Calculated properties

Crystal  Space group  System  Functional  Remark  Highest zone-center phonon [cm⁻¹]  observed
SrTiO3  P4mm  +1.6% biaxial strain in the (001) plane, other dimensions held  MACE-MPA-0 (machine-learned potential)  without LO-TO splitting  541  unstrained SrTiO3 (cubic perovskite, Pm-3m): highest zone-centre phonon = 544 cm⁻¹ (single crystal, 300 K, infrared ellipsometry)